Simulation summary

Compound  Symmetry  Case  Method  Atomic volume [Å^3/atom]  lab value
antiperovskite SnCa$_{3}$O  Pm$\bar{3}$m, No. 221  ε_[111] = +0.75%, uniaxial  MACE-MPA-0 (machine-learned potential)  23.2  unstrained SnCa3O (Pm-3m): volume = 22.59 Å³/atom (diffraction)